monoclinic PtS₃SeSn (Cm) by LDA => reciprocal of the direction-averaged inverse hole effective mass 0.430 m_0
rhombohedral indium aluminum phosphide InAl₆P₇ (R3m) by r2SCAN => formation energy per atom -0.68 eV per atom
tetragonal rubidium potassium lithium selenide RbKLi₂Se₂ (P4mm) by MS1 => conduction-band effective mass 0.31 m_0
rhombohedral Cd₃GeI₈ (R3̄m) by vdW-DF-cx => volume 35.4 Å³ per atom
trigonal S₃Se₂TeZn₆ (P3m1), +1.5% biaxial strain in the (0001) plane, other dimensions held by Stillinger-Weber (force field) (remark: without LO-TO splitting) => maximum zone-center phonon frequency (no LO-TO splitting) 433 cm⁻¹
tetragonal strontium hafnium oxide, +0.75% biaxial strain in the (110) plane by HSE06 => calculated Eg^dir 5.636 eV; vs expt.: SrHfO3 (Pnma): band gap = 6.1 eV (film, spectroscopic ellipsometry)
trigonal GeMgSe₂ (P3̄m1) by PBEsol (remark: doubtful) => total (electronic + ionic) dielectric constant 53.1
trigonal intermetallic CaScNi₂Ga₂ (P3̄m1) by LDA => wavenumber of the lowest-lying optical phonon at the Brillouin zone centre (negative if imaginary) 98.91 cm⁻¹
rhombohedral Al4C3 (R-3m), +1.5% biaxial strain in the (11-20) plane, other dimensions held by DD-r2SCANH => calculated energy band gap 2.31 eV; vs expt.: unstrained Al4C3 (R-3m): band gap = 3.0 eV (approximate value)
tetragonal beryllium mercury sulfide BeHgS₂ (P4̄m2), -2.25% uniaxial strain along [001] by r2SCAN => calculated energy band gap 1.56 eV
cubic lead tin selenide Pb₇SnSe₈ (Fm3̄m), on the lattice of Pb7SnS8 by r2SCAN0 => calculated energy band gap 0.57 eV
hexagonal GeInN₂V₄ (P6̄m2) by optB86b-vdW => electronic density of states near the Fermi level (within about 0.2 eV) 0.842 states/eV per atom
HfZrS2Te2 (Cm) by r2SCAN (remark: doubtful: it includes the strain energy of another functional's geometry) => formation energy per atom -1.42 eV per atom
rhombohedral CaF₂N₂Sr₃ (R3̄m) by r2SCAN => volume 18.1 Å³ per atom
trigonal AcO₆ScTe (P312), +2% uniaxial strain along [0001] by HSE06 => calculated Eg^dir 4.887 eV, strain energy per atom 2.203 meV/atom, longitudinal stress in uniaxial tension (+) or compression (−) 2.436 GPa
K2SrOsO6 (Fm-3m) by PBEsol (remark: doubtful) => calculated energy band gap 0.91 eV